DFT results

r2SCAN+rVV10 run on ZnAl2O(BO3)2 (No. 155) finished: V/N = 11.7 Å3/atom
r2SCAN+rVV10 run on TiSiSe (No. 62) finished: V/N = 16.3 Å3/atom
DFT (PBE) run on BaLaIr4Sn4 (P4mm) finished: V/N = 23.0 Å3/atom
DFT (r2SCAN) run on HfSi3 (No. 63) finished: V/N = 16.1 Å3/atom
DFT (r2SCAN) run on naldrettite (Pd2Sb) finished: V/N = 17.6 Å3/atom
DFT (LDA) run on Ac8(AsO3)7(AsO4) (P1) finished: V/N = 15.3 Å3/atom
r2SCAN+rVV10 run on BaCaSi (No. 62) finished: V/N = 32.6 Å3/atom
DFT (r2SCAN) run on AcAlSi (Imma) finished: V/N = 25.4 Å3/atom
r2SCAN+rVV10 run on MgBeSe2 (No. 122) finished: V/N = 21.1 Å3/atom
r2SCAN+rVV10 run on PbThI6 (No. 163) finished: V/N = 45.5 Å3/atom
DFT (PBE) run on RaPt2 (No. 191) finished: V/N = 27.6 Å3/atom
DFT (r2SCAN) run on ThAlGeSi (No. 164) finished: V/N = 21.3 Å3/atom
DFT (r2SCAN) run on CsNi2Sb2 (No. 139) finished: V/N = 27.4 Å3/atom
DFT (r2SCAN) run on YCuAs2 (No. 129) finished: V/N = 18.7 Å3/atom [measured: volume 18.67 Å³/atom (293 K, diffraction)]
r2SCAN+rVV10 run on PbSnI4 (C2/m) finished: V/N = 41.7 Å3/atom
DFT (r2SCAN) run on PbLu3V4O16 (No. 121) finished: V/N = 13.1 Å3/atom
DFT (PBE) run on AlB2-type YB2 finished: V/N = 12.1 Å3/atom [measured: volume 12.12 Å³/atom (diffraction)]
DFT (PBE) run on Nb2CN (No. 166) finished: V/N = 11.1 Å3/atom
DFT (PBE) run on Pt2Hg (No. 227) finished: V/N = 18.4 Å3/atom
DFT (r2SCAN) run on Ca3MgV2O9 (No. 15) finished: V/N = 11.1 Å3/atom
DFT (r2SCAN) run on LiSi5BO12 (No. 20) finished: V/N = 19.4 Å3/atom
DFT (r2SCAN) run on RuRh2Ge2 (No. 156) finished: V/N = 15.0 Å3/atom
DFT (PBEsol) run on Ag2HfCl6 (P-31m) finished: V/N = 23.3 Å3/atom
hybrid DFT (HSE06) run on InAlS3 (No. 12) finished: V/N = 21.7 Å3/atom
DFT (r2SCAN) run on ThRu2Si2 (No. 139) finished: V/N = 17.3 Å3/atom
DFT (r2SCAN) run on Pd2Pt3Ga (C2/m) finished: V/N = 14.9 Å3/atom
DFT (r2SCAN) run on HfCu4In (No. 166) finished: V/N = 14.5 Å3/atom
r2SCAN+rVV10 run on CsPt4Ga4 (No. 87) finished: V/N = 20.3 Å3/atom
DFT (r2SCAN) run on TbNi4Pb (No. 216) finished: V/N = 14.7 Å3/atom
r2SCAN+rVV10 run on Na2PbF6 (No. 148) finished: V/N = 14.4 Å3/atom
r2SCAN+rVV10 run on TlCuRh2Se4 (No. 160) finished: V/N = 20.5 Å3/atom
r2SCAN+rVV10 run on NaThHf2Pd5 (No. 129) finished: V/N = 19.6 Å3/atom